[DFT-PBEsol] ScNbSi2 (Pmn21), +1.2% biaxial strain in the (010) plane: average volume per atom = 16.4 Å3/atom
[DFT (r2SCAN)] tetragonal Pb2SSe (P4/nmm), +0.75% biaxial strain in the (001) plane: average volume per atom = 28.5 Å3/atom
[rev-vdW-DF2] 2H-WTe2 (P63/mmc): average volume per atom = 26.6 Å3/atom
[PET-MAD-S 1.6 (machine-learned potential)] tetragonal CaCdBiF (P4/nmm): average volume per atom = 22.7 Å3/atom
[DFT-PBE] LiAgO (P-42m): average volume per atom = 15.0 Å3/atom
[DFT (LDA)] α-Sn (Fd-3m): average volume per atom = 33.9 Å3/atom; vs experiment: volume = 34.19 Å³/atom (diffraction)
[TPSS] rhombohedral YAlO3 (R-3c): average volume per atom = 10.2 Å3/atom; vs experiment: YAlO3 (P63/mmc): volume = 12.34 Å³/atom (diffraction)
[DFT (LDA)] trigonal NbMoSe3Te (P3m1), +1.6% biaxial strain in the (0001) plane: average volume per atom = 21.5 Å3/atom
[PET-MAD-S 1.6 (machine-learned potential)] trigonal CdHgZn2S4 (P3m1): average volume per atom = 22.5 Å3/atom
[PET-OMat-S+D3(BJ) (machine-learned potential)] tetragonal AsF5 (I4/m): average volume per atom = 13.7 Å3/atom; vs experiment: AsF5 (P63/mmc): volume = 15.42 Å³/atom (diffraction)
[DFT-PBEsol] orthorhombic MnFeNi2 (Pmmm) (remark: not the ground state): average volume per atom = 10.6 Å3/atom
[GFN1-xTB (tight binding)] SnSi3Ge4 (R3m), -2.25% biaxial strain in the (0001) plane: average volume per atom = 23.5 Å3/atom
[DFT (r2SCAN)] Fe3CoPd4Ni4 (Pmm2), +1.6% biaxial strain in the (001) plane: average volume per atom = 12.7 Å3/atom
[PET-MAD-S 1.6 (machine-learned potential)] orthorhombic CsLaSeTe (Pmm2): average volume per atom = 52.6 Å3/atom
[r²SCAN+D3(BJ)] wurtzite CuCl, -0.8% uniaxial strain along [1-100]: average volume per atom = 18.8 Å3/atom; vs experiment: unstrained CuCl (P63mc): volume = 21.25 Å³/atom (diffraction)
[MACE-MPA-0 (machine-learned potential)] tetragonal Sn5OS4 (I4/mmm): average volume per atom = 23.8 Å3/atom
[PET-MAD-S 1.6 (machine-learned potential)] Nb7Co6 (R-3m): average volume per atom = 14.2 Å3/atom
[PET-OMat-S (machine-learned potential)] orthorhombic Nb3WO8 (Cmmm): average volume per atom = 12.4 Å3/atom
[MACE-MPA-0 (machine-learned potential)] tetragonal GeSi2 (I-4m2), +1% biaxial strain in the (001) plane: average volume per atom = 21.5 Å3/atom
[MACE-MPA-0 (machine-learned potential)] trigonal Sn3SSe2 (P-3m1), at 1.5 GPa: average volume per atom = 26.1 Å3/atom
[DFT-PBEsol] orthorhombic NbV (Cmmm), -1.2% biaxial strain in the (010) plane: average volume per atom = 15.2 Å3/atom
[SevenNet-0+D3(BJ) (machine-learned potential)] Ba2ZrTiO6 (P4/mmm), -1.5% biaxial strain in the (110) plane: average volume per atom = 13.7 Å3/atom
[rigid-ion Morse (force field)] cubic SnO2 (Fd-3m): average volume per atom = 29.0 Å3/atom; vs experiment: SnO2 (P42/mnm): volume = 11.97 Å³/atom (diffraction)
[DFT-PBE] VB3Si (P21/c): average volume per atom = 9.3 Å3/atom
[r²SCAN+D3(BJ)] rock-salt CsCl (Fm-3m): average volume per atom = 42.0 Å3/atom; vs experiment: volume = 43.24 Å³/atom (diffraction)
[DFT (r2SCAN)] cubic Sc3SnB (Pm-3m), at 6 GPa: average volume per atom = 19.0 Å3/atom; vs experiment: Sc3SnB (Pm-3m) at ambient pressure: volume = 19.10 Å³/atom (diffraction)
[PBE+D3(BJ)] beta-Si3N4: average volume per atom = 10.5 Å3/atom; vs experiment: volume = 10.40 Å³/atom (295 K, diffraction)
[DFT-PBEsol] TiN, at 6 GPa: average volume per atom = 9.2 Å3/atom; vs experiment: TiN (Fm-3m) at ambient pressure: volume = 9.51 Å³/atom (diffraction)
[DFT-PBEsol] rhombohedral Mg3Pb5S7Se (R3m), -0.8% biaxial strain in the (0001) plane: average volume per atom = 22.6 Å3/atom
[PET-OMat-S (machine-learned potential)] cubic CsRbPtCl6 (F-43m), at 1.5 GPa: average volume per atom = 28.1 Å3/atom
[DFT-PBEsol] FeNi2Sn3 (Cmmm): average volume per atom = 16.7 Å3/atom
[SevenNet-0 (machine-learned potential)] RuNiAgAl (F-43m): average volume per atom = 14.2 Å3/atom